DFT results

## Ta2AlSn3 (space group Fmm2)
PET-OMat-S (machine-learned potential) results
volume: 23 Å³ per atom

## Pb₂IrO₃ (space group No. 71)
DFT-r2SCAN results
volume: 16 Å³ per atom

## Ti2TaRh3 (space group P4/mmm)
DFT-r2SCAN results
volume: 15 Å³ per atom

## AuCd-type MoPt, -1% uniaxial strain along [001]
DFT-HSE06 results
volume: 15 Å³ per atom

## Ba₂Hg (space group No. 139)
MACE-MPA-0 (machine-learned potential) results
volume: 46 Å³ per atom
experiment: volume 44.66 Å³/atom (diffraction)

## YGe₂ (space group No. 191)
r2SCAN-L results
volume: 22 Å³ per atom

## AlIn3P3As (space group Pm)
PET-OMAD-S (machine-learned potential) results
volume: 25 Å³ per atom

## SiGeCl₄ (space group No. 31)
r2SCAN+D3(BJ) results
volume: 28 Å³ per atom

## RbBeBr₃ (space group No. 36)
PET-OMat-S (machine-learned potential) results
volume: 35 Å³ per atom

## AgAuSe (space group No. 11)
DFT-HSE06 results
volume: 27 Å³ per atom

## AlGaPBi (space group No. 9)
r2SCAN+D3(BJ) results
volume: 25 Å³ per atom

## Ca₂HfZrSb₄ (space group No. 10)
DFT-PBEsol results
volume: 27 Å³ per atom